V4Cr5 (I4/mmm), (110) surface, 18.3 Å film by LDA => work function 5.08 eV
Sn4TiS9Se (Cm, No. 8), two-dimensional crystal, 2L by HSE06+D3(BJ) => CBM depth below vacuum 5.56 eV
Sb4SeTe5 (Cm, No. 8), neutral tellurium vacancy (site 1 of 5), vs. pure elements, 30 atoms/cell by LDA+SOC (remark: doubtful: it includes the strain energy of another functional's geometry) => energy of formation 1.49 eV
CrTl2F6(11-20) surface (P-3m1, No. 164), 8.7 Å thick film by r²SCAN => magnetic moment per atom 0.22 μB per atom
CrVNb2 (Cmmm, No. 65) by r²SCAN => volume per atom 15.2 A^3/atom
LaCsTe2 (P6_3/mmc, No. 194), neutral tellurium self-interstitial, 32-site supercell by HSE06 => calculated max. energy gap near E_F 2.000 eV, calculated energy separation between the highest filled and lowest empty states 2.000 eV
Ir4Cr5 (I4/mmm, No. 139) by HSE06 => calculated electronic band gap 0.00 eV
VSr3N3 (Cmcm, No. 63), neutral strontium vacancy (site 2 of 2), 28-site supercell by HSE06 => calculated energy separation between the highest filled and lowest empty states 0.631 eV, total spin magnetic moment of the cell 2 μB, maximum atom-resolved spin moment 0.567 μB
Bi3Pd12Cr (P4/mmm, No. 123), neutral palladium on the bismuth site (site 2 of 2), 32-site supercell by PBEsol => DOS near E_F (about ±0.4 eV) 0.806 states/eV per atom, spin polarisation in the vicinity of the Fermi level 28.29 %, total spin magnetic moment of the cell 6.186 μB, maximum atom-resolved spin moment 3.065 μB
Fe3CrTa2 (R-3m, No. 166), neutral tantalum on the chromium site, 24-site supercell by r²SCAN => DOS near E_F (about ±0.4 eV) 0.873 states/eV per atom, spin polarisation in the vicinity of the Fermi level 28.78 %, total spin magnetic moment of the cell 26.54 μB, maximum atom-resolved spin moment 2.300 μB
orthorhombic SnPd2, cobalt incorporated on the tin sublattice, 1 of 8 replaced by PBEsol => unit-cell parameter a 5.603 angstrom, unit cell dimension b 4.226 angstrom, lattice parameter c 8.137 angstrom, doped-site bond distance d_avg, averaged over the 10 nearest neighbours 2.709 angstrom, atomic volume change ΔΩ/Ω_0 -2.293 %
GaPtSi(101) surface (P4/nmm, No. 129), 10.1 Å thick film by mTASK (remark: doubtful) => DOS near E_F (about ±0.2 eV) 0.406 states/eV per atom
Cu2GeS3 (copper germanium sulphide) (Cmc2_1, No. 36), (110) slab, 11.1 Å thick film by HSE06 => calculated electronic band gap 2.01 eV [experimental value: bulk Cu2GeS3 (Cc): band gap = 1.65 eV (powder, 295 K, quantum-efficiency edge)]
Nb2ScYGe2 (P4mm, No. 99), neutral germanium vacancy (next to 4 Nb, 1 Sc and 4 Y), vs. pure elements, 24 atoms/cell by r2SCAN-L (remark: doubtful: it includes the strain energy of another functional's geometry) => energy of formation 3.68 eV
InKO2 (R-3m, No. 166), neutral potassium vacancy, vs. pure elements, 28 atoms/cell by optB86b-vdW (remark: doubtful: it includes the strain energy of another functional's geometry) => energy of formation 3.66 eV
WAs2 (tungsten diarsenide) (C2/m, No. 12), rhenium incorporated on the tungsten sublattice, 1 of 12 replaced by SG4 => DOS near E_F (about ±0.4 eV) 0.397 states/eV per atom
Cu2Ti3O(001) surface (P4_132, No. 213), 8.3 Å thick film by HSE06 => DOS near E_F (about ±0.2 eV) 0.625 states/eV per atom
Cr2LaP2(101) surface (I4/mmm, No. 139), 7.1 Å thick film by HSE03 (remark: doubtful: it includes the strain energy of another functional's geometry) => E_surf 1.07 J m⁻²
WGaInO6 (P-42_1m, No. 113) by r²SCAN => unit-cell parameter a 4.690 angstrom, lattice parameter c 9.255 angstrom
Cd3Zr (Pm-3m, No. 221), neutral cadmium on the zirconium site, 32-site supercell by r²SCAN => DOS near E_F (about ±0.4 eV) 0.656 states/eV per atom
Pd2BaAsSb (Fmmm, No. 69) by r²SCAN => calculated electronic band gap 0.00 eV
HfSe3 (P21/m), Ge substituting for Se (site 1 of 3), 1 in 24 by r2SCAN+rVV10 => calculated energy separation between the highest filled and lowest empty states 0.000 eV
Pd2TeSe6 (P-31m, No. 162) by PBEsol => DOS near E_F (about ±0.2 eV) 0.458 states/eV per atom
TaSn2TiS8 (P2/m, No. 10), two-dimensional crystal, 3L by r2SCAN+D3(BJ)-ATM => DOS near E_F (about ±0.2 eV) 0.171 states/eV per atom